DFT results

Co2W in I4/mmm | PBEsol | V/N 12 Å3/atom
lanthanum scandium oxide in P3m1 | PBEsol | V/N 14 Å3/atom [expt.: LaScO3 (Pnma): volume = 13.31 Å³/atom (diffraction)]
Ge3Si in P3m1, +1.5% biaxial strain in the (0001) plane, other dimensions held | PBE0 | calculated bandgap 1.3 eV
F2InLi in P4/mmm | PBE | formation energy per atom -1.9 eV/atom
zinc selenate in P2/c | PBEsol (remark: doubtful: the gap is so narrow that the bands may be inverted) | orientationally averaged effective hole mass (harmonic average) 1.291 m_e
trimagnesium dibismuthide in Pn-3m | PBE | formation energy per atom -0.1 eV/atom [expt.: Mg3Bi2 (P-3m1): formation enthalpy = -126.8 kJ/mol, or -0.2628 eV/atom]
AgC2ZnZr in I-4m2, biaxially strained by -0.8% in the (001) plane | PBE | min. optical phonon freq. at Γ (imag. as negative) 25.17 1/cm
IPPt, freestanding sheet, both in-plane lattice constants changed by +1% | r2SCAN (remark: doubtful) | E_vac − E_VBM 4.6 eV
I2Li4Se2Sr in P4/mmm, uniaxial [110] strain of -1% | PBE | orientationally averaged effective hole mass (harmonic average) 0.693 m_e
SnHfO4 in I41/a, on the lattice of SnGeO4 | optB88-vdW | me* 0.44 m_e
4H-elemental silicon in P63/mmc, biaxially strained by +3% in the (11-20) plane | GFN1-xTB (tight binding) | orientationally averaged effective hole mass (harmonic average) 0.402 m_e | E_strain 19.71 meV/atom | mean in-plane stress σ∥ (positive = tensile) 4.511 GPa [expt.: unstrained Si (Fd-3m): hole mass = 0.537 m_e]
BaO6Ru2Sr in P4/mmm, uniaxial [110] strain of +1% | PBE | average Poisson strain -0.276 %
N11Si6Y3 in P4bm, +2% strain along [001], no Poisson relaxation | PBE | orientationally averaged effective hole mass (harmonic average) 1.564 m_e | E_strain 4.385 meV/atom | σ (uniaxial, tension positive) 5.975 GPa
AlAs4Ga3InN in Cm | MACE-MPA-0 (machine-learned potential) | incompressibility 69 GPa
AlBN2 in R3m, (0001) plane strained biaxially by +2%, remaining dimensions unchanged | r2SCAN | min. optical phonon freq. at Γ (imag. as negative) 314.6 1/cm
GeO8Si3 in Pmmm, external pressure of 5 GPa | HSE06@PBE | calculated bandgap 6.2 eV
MgMnO3 in I4/mcm | PBE | largest local spin magnetic moment μ_spin 2.527 Bohr magnetons [expt.: MgMnO3 (R-3): ordered moment = 2.527 μB (for Mn, 3 K, powder neutron diffraction)]
KLiO6Ta2 in R3, biaxially strained by +2.4% in the (0001) plane | PBE | orientationally averaged effective hole mass (harmonic average) 1.649 m_e | mean in-plane stress σ∥ (positive = tensile) 6.984 GPa
SnZn6O7 in Imm2 | MACE-MPA-0 (machine-learned potential) | formation energy per atom -1.5 eV/atom
Cu5Mg3 in C222 | PBE | density of states within about 0.2 eV of the Fermi energy 0.315 states/eV per atom
WO3 in P4/nmm, +1.5% biaxial strain in the (001) plane | PBEsol (remark: doubtful) | orientationally averaged effective hole mass (harmonic average) 1.711 m_e
Cd3Hg2Te5 in R3m, biaxially strained by -2% in the (100) plane | MACE-MPA-0 (machine-learned potential) | V/N 36 Å3/atom
PdFe in P-6m2 | SevenNet-0 (machine-learned potential) (remark: without LO-TO splitting) | highest Γ-point phonon frequency 228 1/cm
Cd3S4Zn in P-43m, external pressure of 4.5 GPa | Stillinger-Weber (force field) | V/N 22 Å3/atom